{"compound": "ordered AlP0.5As0.25Sb0.25", "space_group": "Pmm2", "system": "pressure: 1 GPa", "method": "PET-OMAD-S+D3(BJ) (machine-learned potential)", "direction-averaged lattice contribution to the thermal conductivity at 300 K [W m-1 K-1]": 25.44, "average κ_L at 300 K (isotopically pure) [W m-1 K-1]": 25.72}
{"compound": "ZnAs", "space_group": "Pbca", "system": "at 12 GPa", "expt.": "ZnAs (Pbca) at ambient pressure: thermal conductivity 2 W/(m K) (295 K, total conductivity measured at 2-400 K)", "method": "PET-OMat-S (machine-learned potential)", "direction-averaged lattice contribution to the thermal conductivity at 300 K [W m-1 K-1]": 3.260, "average κ_L at 300 K (isotopically pure) [W m-1 K-1]": 3.279}
{"compound": "Ge1 Si2", "space_group": "Imma", "method": "PET-OMat-S (machine-learned potential)", "direction-averaged lattice contribution to the thermal conductivity at 300 K [W m-1 K-1]": 46.62, "average κ_L at 300 K (isotopically pure) [W m-1 K-1]": 52.06}
{"compound": "Si2 Sn1", "space_group": "I4_1/amd", "system": "biaxial ε_∥ = -0.75%, (001) plane", "method": "PET-OMat-S (machine-learned potential)", "direction-averaged lattice contribution to the thermal conductivity at 300 K [W m-1 K-1]": 35.95, "phonon thermal conductivity perpendicular to the c-axis at 300 K [W m-1 K-1]": 41.49, "phonon thermal conductivity along the c-axis at 300 K [W m-1 K-1]": 24.89, "average κ_L at 300 K (isotopically pure) [W m-1 K-1]": 40.54}
{"compound": "GaAl5N6", "space_group": "P3m1", "method": "PET-OMat-S (machine-learned potential)", "direction-averaged lattice contribution to the thermal conductivity at 300 K [W m-1 K-1]": 115.1, "phonon thermal conductivity perpendicular to the c-axis at 300 K [W m-1 K-1]": 141.0, "phonon thermal conductivity along the c-axis at 300 K [W m-1 K-1]": 63.31, "average κ_L at 300 K (isotopically pure) [W m-1 K-1]": 118.7}
{"compound": "ordered Hg0.5Zn0.5Te", "space_group": "Pmc2_1", "method": "PET-OMat-S (machine-learned potential)", "direction-averaged lattice contribution to the thermal conductivity at 300 K [W m-1 K-1]": 1.382, "average κ_L at 300 K (isotopically pure) [W m-1 K-1]": 1.390}
{"compound": "Lu1 Na3 O3", "space_group": "Pm-3m", "method": "DFT-r2SCAN", "direction-averaged lattice contribution to the thermal conductivity at 300 K [W m-1 K-1]": 13.56, "average κ_L at 300 K (isotopically pure) [W m-1 K-1]": 13.56}
{"compound": "As1 B2 P1", "space_group": "R3m", "system": "4:4 superlattice", "method": "PET-OMat-S (machine-learned potential)", "direction-averaged lattice contribution to the thermal conductivity at 300 K [W m-1 K-1]": 253.7, "phonon thermal conductivity perpendicular to the c-axis at 300 K [W m-1 K-1]": 337.7, "phonon thermal conductivity along the c-axis at 300 K [W m-1 K-1]": 85.67, "average κ_L at 300 K (isotopically pure) [W m-1 K-1]": 272.8}
{"compound": "Al2O3", "space_group": "Cmc21", "system": "+3% biaxial strain in the (001) plane", "expt.": "unstrained Al2O3 (alumina): thermal conductivity 30 W/(m K) (ceramic, 298 K)", "method": "PET-OMat-S (machine-learned potential)", "direction-averaged lattice contribution to the thermal conductivity at 300 K [W m-1 K-1]": 37.89, "average κ_L at 300 K (isotopically pure) [W m-1 K-1]": 37.97}
{"compound": "Be1 Se1 Te1 Zn1", "space_group": "P3m1", "system": "pressure: 1.5 GPa", "method": "DFT-r2SCAN", "direction-averaged lattice contribution to the thermal conductivity at 300 K [W m-1 K-1]": 22.27, "phonon thermal conductivity perpendicular to the c-axis at 300 K [W m-1 K-1]": 24.20, "phonon thermal conductivity along the c-axis at 300 K [W m-1 K-1]": 18.41, "average κ_L at 300 K (isotopically pure) [W m-1 K-1]": 24.55}
{"compound": "MgZn2S3", "space_group": "P3m1", "system": "at 0.5 GPa", "method": "DFT-r2SCAN", "direction-averaged lattice contribution to the thermal conductivity at 300 K [W m-1 K-1]": 17.53, "phonon thermal conductivity perpendicular to the c-axis at 300 K [W m-1 K-1]": 18.96, "phonon thermal conductivity along the c-axis at 300 K [W m-1 K-1]": 14.68, "average κ_L at 300 K (isotopically pure) [W m-1 K-1]": 18.29}
{"compound": "wurtzite ZnTe", "system": "+0.75% uniaxial deformation along [11-20]", "expt.": "unstrained ZnTe (F-43m): thermal conductivity 18 W/(m K) (300 K); unstrained ZnTe (cubic, F-43m): thermal conductivity 0.18 W/(cm K) (300 K)", "method": "DFT-r2SCAN", "remark": "doubtful: the differences between the cells may be largely numerical noise or rounding", "direction-averaged lattice contribution to the thermal conductivity at 300 K [W m-1 K-1]": 15.53, "phonon thermal conductivity perpendicular to the c-axis at 300 K [W m-1 K-1]": 15.70, "phonon thermal conductivity along the c-axis at 300 K [W m-1 K-1]": 15.17, "average κ_L at 300 K (isotopically pure) [W m-1 K-1]": 16.11}
{"compound": "cubic BaF2", "expt.": "thermal conductivity 11.7 W/(m K) (cubic, 286 K)", "method": "DFT-PBEsol", "direction-averaged lattice contribution to the thermal conductivity at 300 K [W m-1 K-1]": 6.682, "average κ_L at 300 K (isotopically pure) [W m-1 K-1]": 6.697}
{"compound": "ordered chalcopyrite ZnSnP2", "system": "+3% uniaxial deformation along [110]", "expt.": "unstrained ZnSnP2 (I-42d): thermal conductivity 4.2 W/(m K) (polycrystal, 300 K, flash thermal diffusivity)", "method": "PET-OMat-S (machine-learned potential)", "direction-averaged lattice contribution to the thermal conductivity at 300 K [W m-1 K-1]": 27.40, "phonon thermal conductivity perpendicular to the c-axis at 300 K [W m-1 K-1]": 27.26, "phonon thermal conductivity along the c-axis at 300 K [W m-1 K-1]": 27.67, "average κ_L at 300 K (isotopically pure) [W m-1 K-1]": 30.48}
{"compound": "delafossite AgAlO2", "space_group": "R-3m", "system": "at 6 GPa", "method": "PET-OMat-S (machine-learned potential)", "direction-averaged lattice contribution to the thermal conductivity at 300 K [W m-1 K-1]": 47.24, "phonon thermal conductivity perpendicular to the c-axis at 300 K [W m-1 K-1]": 50.94, "phonon thermal conductivity along the c-axis at 300 K [W m-1 K-1]": 39.84, "average κ_L at 300 K (isotopically pure) [W m-1 K-1]": 47.93}
{"compound": "K1 Mg1 P1", "space_group": "P4/nmm", "method": "DFT-r2SCAN", "direction-averaged lattice contribution to the thermal conductivity at 300 K [W m-1 K-1]": 4.812, "phonon thermal conductivity perpendicular to the c-axis at 300 K [W m-1 K-1]": 6.146, "phonon thermal conductivity along the c-axis at 300 K [W m-1 K-1]": 2.145, "average κ_L at 300 K (isotopically pure) [W m-1 K-1]": 4.895}